Crystal; Space group; System; Theory; Remark; Result; expt.
Sc4InAlN6; C2/m; -; LDA; -; conduction-band effective mass 0.46 m_0; -
tungsten triselenide; P6/mmm, no. 191; -; r2SCAN; -; mean atomic volume 32.2 A^3/atom; -
tungsten; Fm-3m, no. 225; -; r2SCAN; -; mean atomic volume 16.3 A^3/atom; W (Im-3m): volume 15.85 Å³/atom (diffraction)
KNbS3; R3m, no. 160; -; r2SCAN; -; conduction-band effective mass 0.46 m_0; -
AuCrS2; P-3m1, no. 164; -; PBE; doubtful; length of lattice vector c 6.144 angstrom; -
Sn2Pb3Ge5; I-4m2, no. 119; -; PET-OMat-S (machine-learned potential); -; bulk modulus K 40 GPa; -
NbSiCSn; R3m, no. 160; -; rev-vdW-DF2; -; formation energy 0.54 eV/atom; -
LiSbS2; I4_1/amd, no. 141; -; PBEsol; -; formation energy -0.72 eV/atom; -
PtIn4; Im-3m, no. 229; -; PBEsol; doubtful; mean atomic volume 24.8 A^3/atom; -
ordered Sn0.25Ge0.75O2; Cmmm, no. 65; +1.2% uniaxial strain along [010]; revPBE+D3(BJ); -; calculated direct band gap 0.997 eV; -
TaMoS4; -; sheet, +1.5% biaxial strain in its plane; PBE; -; "DOS near EF (about ±0.2 eV) 0.416 states/eV per atom; strain-induced change in total energy 6.671 meV per atom; average in-plane stress σ2D (+ tensile, − compressive) 2.198 N/m"; -
VNbCP; P-6m2, no. 187; -; PBEsol; -; DOS near EF (about ±0.2 eV) 0.393 states/eV per atom; -
chalcopyrite silver aluminium selenide; -; -; PBE; -; mean atomic volume 25.3 A^3/atom; volume 23.83 Å³/atom (diffraction)
BaPbZr2S6; P4/mmm, no. 123; -; MACE-MPA-0 (machine-learned potential); -; formation energy -1.32 eV/atom; -
cubic STO; -; -1% uniaxial strain along [001]; rigid-ion Morse (force field); -; "strain-induced change in total energy 0.670 meV per atom; uniaxial stress (+ tensile, − compressive) -1.797 GPa"; -
CdSn2O3; C2/m, no. 12; +2.4% uniaxial strain along [010]; r2SCAN; -; "cell parameter a 9.882 angstrom; unit-cell parameter b 5.620 angstrom; length of lattice vector c 8.454 angstrom; density 6.132 g/cm3; mean nearest-neighbor separation 2.169 angstrom; shortest Sn–X distance (X in the first shell) 2.130 angstrom"; -